Simulation summary

r²SCAN gives La2MgPt3Ge4 in P-4m2 (remark: metallic, and in good metals electrons carry most of the heat) a bulk over shear modulus of 2.42, a longitudinal sound speed of 4.30 km/s, a transverse sound speed of 2.22 km/s, a mean sound speed of 2.48 km/s, a Debye temperature of 273 K and a minimum lattice thermal conductivity of 0.66 W/(m K).

r2SCAN+rVV10 predicts that ScCuBaTeS2 in Cmcm has an electron mass (along a) of 0.41 m_e, an electron mass (along c) of 1.3 m_e and an electron mass (along b) of 2.6 m_e.

r2SCAN+rVV10 shifted to the HSE06 gap predicts that Ga4Se3S in P63mc has a refractive index at long wavelengths of 2.63, an electronic permittivity of 6.91, a refractive index at 589 nm of 2.85, a birefringence at long wavelengths of 0.050, a birefringence at 589 nm of 0.067 and an onset of direct absorption at 1 per μm of 2.21 eV. In the lab, Ga4Se3S (alloy, P-6m2) shows a refractive index of 2.78 (in the basal plane, 300 K, near-normal reflectance).

r²SCAN predicts that TiTa2VC4 in P2/m has a mean Bader charge (Ti) of 1.78 e, a mean Bader charge (Ta) of 2.05 e, a mean Bader charge (V) of 1.58 e and a mean Bader charge (C) of -1.87 e.

r²SCAN predicts that Ru3PtY2Ba6O18 in P3m1 has an electron mass (in the ab plane) of 2.4 m_e.

r2SCAN shifted to the HSE06 gap with spin–orbit coupling gives Bi2OSe2 in Cmc21 a computed onset above band gap of 0.39 eV, an onset of direct absorption at 10 per μm of 1.71 eV, a direct absorption at 589 nm of 32 per μm and an efficiency of an ideal solar cell 0.5 μm thick by direct absorption of 19.8 %.

r²SCAN gives NiPt intermetallic in I4/mmm an interband ε2 (3 eV) of 11 and an interband ε2 (5 eV) of 5.1.

r²SCAN predicts that potassium tantalum oxide (KTa5O13) in Pbcm has a computed least direct gap with spin-orbit coupling of 3.73 eV.

HSE06 gives sodium cadmium scandium fluoride (NaCd2ScF8) in Cmmm a computed band gap of 6.60 eV.

r2SCAN+rVV10 predicts that sodium lead vanadium oxide (NaPbVO4) in P21/m has a volume of 15.3 Å³ per atom.

r2SCAN+rVV10 gives strontium magnesium arsenide (Sr2MgAs2) in Cmc21 a distance to the next valence band of 0.07 eV.

r2SCAN+rVV10 gives Al2Po3 in Imm2 an energy above hull of 19 meV/atom, a cohesive energy of 3.22 eV/atom, a density of 6.53 g/cm³ and a formation energy with spin-orbit coupling of -0.145 eV/atom.

r2SCAN+rVV10 gives rubidium cadmium uranium sulfide (Rb2CdU3S8) in R3m a magnetisation of 0.16 T.

r2SCAN+rVV10 gives C9H10ClNO3 in Cc (remark: elastically unstable) an elastic constant (C11) of 21.6 GPa, an elastic constant (C12) of 13.7 GPa, an elastic constant (C13) of 12.5 GPa, an elastic constant (C22) of 23.7 GPa, an elastic constant (C23) of 10.3 GPa and an elastic constant (C33) of 31.1 GPa.

r2SCAN+rVV10 shifted to the HSE06 gap gives lithium calcium bismuth antimonide (Li3Ca3Bi2Sb) in P-62m a refractive index at 589 nm (across c) of 4.08 and a refractive index at 589 nm (along c) of 3.70.

r2SCAN shifted to the HSE06 gap with spin–orbit coupling predicts that Bi2Na3SbS6 in C2/m has a refractive index at 589 nm (at 36° from a) of 3.24, a refractive index at 589 nm (along b) of 3.89 and a refractive index at 589 nm (at 51° from c) of 3.98.

r2SCAN+rVV10 gives C24H18Cu2I2N4O3 in C2 a field gradient Vzz (Cu) of -5.51 ×10²¹ V/m², a field gradient's asymmetry (Cu) of 0.38, a quadrupole coupling size (Cu) of 29.3 MHz, a highest NQR line (Cu) of 15.0 MHz, a field gradient Vzz (I) of -26.3 ×10²¹ V/m² and a field gradient's asymmetry (I) of 0.70.

r²SCAN predicts that NbPdCu in I4mm has a reflectance (450 nm) of 52 %, a reflectance (550 nm) of 60 %, a reflectance (633 nm) of 68 % and a reflectance (650 nm) of 68 %.

r²SCAN gives CaZn10Al2 intermetallic in Fmmm a nearest neighbours (Zn–Zn) of 2.55 Å, a nearest neighbours (Zn–Al) of 2.60 Å and a nearest neighbours (Ca–Zn) of 3.12 Å.

r²SCAN predicts that NdAu2Al2 intermetallic in P4/nmm has a permittivity at 633 nm (ε1) of -4.5 and a permittivity at 633 nm (ε2) of 11.

r²SCAN gives strontium calcium tin hydride (SrCa2SnH2) in Cmcm a hole mass (along a) of 0.19 m_e, a hole mass (along b) of 1.6 m_e and a hole mass (along c) of 1.6 m_e.

r²SCAN gives CaAu2Zn5 intermetallic in Immm a states at Fermi level with spin-orbit coupling of 0.35 per eV per atom.

r²SCAN predicts that Ca2MgAg4Al3 intermetallic in P-4m2 has a nearest neighbours (Ag–Al) of 2.54 Å, a nearest neighbours (Mg–Ag) of 2.70 Å and a nearest neighbours (Ca–Al) of 3.36 Å.

r2SCAN+rVV10 predicts that Sc2BiTe in R3m has a colour CIELAB (L*) of 69, a colour CIELAB (a*) of 1, a colour CIELAB (b*) of 3 and a colour CIELAB (C*) of 3.

r²SCAN predicts that Ca2Pt4InAl3 in P-4m2 has an interband ε2 (3 eV) of 5.3 and an interband ε2 (5 eV) of 6.0.

r2SCAN+rVV10 gives Sn3Y8Te4S in R-3m a plasma frequency of 3.25 eV, a rms Fermi velocity of 6.59 ×10⁵ m/s, a resistivity times mean free path of 30.8 ×10⁻¹⁶ Ω m², a lowest plasma frequency of 3.19 eV, a highest plasma frequency of 3.27 eV and a resistivity times mean free path along best axis of 30.4 ×10⁻¹⁶ Ω m².

HSE06 predicts that Ba2CaCu2CdO6 in P4/mmm has a computed least direct gap of 1.91 eV.

r2SCAN+rVV10 predicts that lanthanum silver antimonide (LaAgSb) in P63/mmc has an interband ε2 (3 eV) of 14 and an interband ε2 (5 eV) of 8.7.

r2SCAN+U gives lanthanum manganese chromium oxide (LaMnCrO6) in P-31c an electron density of states mass of 2.6 m_e, an effective density of conduction states at 300 K of 1e+20 per cm³, a distance to the next conduction band of its spin of 0.00 eV, a distance to the conduction bottom of the other spin of 1.29 eV, a hole mass of 5.1 m_e and a hole density of states mass of 9.0 m_e.

r2SCAN+U gives Rb2PuF6 in P-3m1 a site moments (Pu) of 3.50 μB.

HSE06 gives KS6Br in P-1 a computed least direct gap of 3.45 eV and a computed band gap with spin-orbit coupling of 3.20 eV.

r²SCAN gives tungsten molybdenum manganese boride (W2MoMn3B4) in Amm2 an elastic constant (C44) of 173 GPa, an elastic constant (C55) of 221 GPa and an elastic constant (C66) of 254 GPa.